Computed values

formula	symmetry	case	measured	functional	remark	result
PtSnS₂Se₂	-	2D sheet, -1.2% biaxial strain in its plane	-	GLLB-SC	-	hole mass (harmonic mean over directions) 0.435 m_e
TaVO5	P21/m	-	-	DFT-HSE06	-	calculated band gap 2.98 eV
LaAlO3	Imma	+2.4% biaxial strain in the (001) plane	-	DFT-PBE	-	energy relative to the unstrained cell 14.56 meV/atom; mean in-plane stress, positive in tension 8.381 GPa
GeSi3O8	P3	-	-	DFT-r2SCAN	-	calculated band gap 5.51 eV
TaTi₂N₃	#71	-	-	AM05	-	volume 9.7 Å³ per atom
Pt (platinum)	#229	-	-	revPBE	doubtful: it includes the strain energy of another functional's geometry	energy relative to the fcc structure 101.5 meV/atom
epsilon-indium(II) selenide	#187	-	InSe (R3m): bulk modulus 34.6 GPa (the Reuss average, a lower bound, from the elastic constants)	DFT (LDA)	-	bulk modulus 29 GPa
kyawthuite (bismuth antimonate)	#15	+3.6% shear strain between [010] and [001]	-	PBEsol+D3(BJ)	-	energy relative to the unstrained cell 4.987 meV/atom; shear stress 3.466 GPa
GeSi₃C₃Sn	#160	-	-	DFT-r2SCAN	-	density of states within about 0.2 eV of the Fermi level 0.210 states/eV per atom
VSrBO₄	#37	-	-	DFT-r2SCAN	-	calculated gap between filled and empty bands at the mesh's k-points, which can be wider than the band gap (0 if under 0.1 eV) 0.49 eV
3R-gallium monoselenide	-	-1% biaxial strain in the (0001) plane	unstrained GaSe (hexagonal, c = 23.86 polytype, R3m): a = 3.74, c = 23.86 Å; unstrained GaSe (hexagonal, layered): density 5.03 g/cm³	r2SCAN+D3(BJ)	-	lattice constant a 3.716 Å; lattice constant c 24.23 Å; density 5.113 g/cm³; mean distance to the nearest neighbour 2.437 Å; shortest distance from Ga to its first shell of neighbours 2.428 Å; longest distance from Ga to its first shell of neighbours 2.446 Å
ordered Hf₀.₅Ti₀.₅I₄	#3	-1% uniaxial strain along [100]	-	PBE+D3(BJ)	-	hole mass (harmonic mean over directions) 0.544 m_e; energy relative to the unstrained cell 0.419 meV/atom; uniaxial stress, positive in tension -0.338 GPa
AlRuLi₂	#216	-	-	PET-MAD-S 1.6 (machine-learned potential)	without LO-TO splitting	top optical phonon 445 cm⁻¹
ErMn2C2	C2/c	-	-	DFT-PBE	-	lattice constant a 7.858 Å; lattice constant b 5.393 Å; lattice constant c 6.450 Å; β of the conventional cell 123.0 °
SnAu₂Ag	#25	+3.6% uniaxial strain along [010]	-	DFT (LDA)	-	density of states within about 0.2 eV of the Fermi level 0.295 states/eV per atom
SrHfO₃ (strontium hafnium oxide)	#63	-1% uniaxial strain along [100]	SrHfO3 (Pnma): band gap 6.1 eV (film, spectroscopic ellipsometry)	DFT-PBE	-	calculated smallest direct gap 3.972 eV
CoTiSi	#189	+1% biaxial strain in the (0001) plane	-	SevenNet-0 (machine-learned potential)	-	energy relative to the unstrained cell 1.381 meV/atom; mean in-plane stress, positive in tension 1.629 GPa
ordered Hf₀.₂₅Zr₀.₇₅O₂	#12	at 16 GPa	-	DFT-PBEsol	doubtful	hole mass (harmonic mean over directions) 0.690 m_e
ordered InSe₀.₅S₀.₅	#156	P3m1 order with 17% unlike pairs	-	PBE+D3	doubtful: it includes the strain energy of another functional's geometry	energy of formation -0.61 eV per atom
Pb₂NCl	#166	at 2 GPa	-	DFT-r2SCAN	-	density of states within about 0.2 eV of the Fermi level 0.095 states/eV per atom
Ag₂TiZn	#225	-	-	DFT-PBE	-	calculated band gap 0.00 eV
CsCl-type MgLa	-	+1% biaxial strain in the (110) plane	-	DFT-PBE	-	density of states within about 0.2 eV of the Fermi level 1.075 states/eV per atom; mean Fermi velocity 3.333 10⁵ m/s; energy relative to the unstrained cell 1.457 meV/atom; mean in-plane stress, positive in tension 0.762 GPa
Al2AsSb	F-43m	-1% biaxial strain in the (001) plane	-	MACE-MPA-0 (machine-learned potential)	-	energy relative to the unstrained cell 1.295 meV/atom; mean in-plane stress, positive in tension -0.792 GPa
2H-copper scandium oxide	#194	on the lattice of CuInO2	-	DFT (LDA)	without LO-TO splitting	top optical phonon 696 cm⁻¹